Calculated properties

Within GGA-PBEsol, BaSr2Ti3O9 in P4/mmm is found to have an atomic volume of 12.0 Å^3/atom.
LaTi$_3$ in Cmmm was studied in BEEF-vdW, where its atomic volume equals 20.5 Å^3/atom.
Within GGA-PBEsol, Ta$_2$AlCo$_5$ in C222 (-1.2% uniaxial strain along [100]) is found to have an atomic volume of 12.2 Å^3/atom.
Within PET-OMAD-S+D3(BJ) (machine-learned potential), rhombohedral dibismuth triselenide in R-3m (-3% uniaxial strain along [0001]) is found to have an atomic volume of 26.4 Å^3/atom. Experimentally, unstrained Bi2Se3 (R-3m) has a volume of 28.38 Å³/atom (diffraction).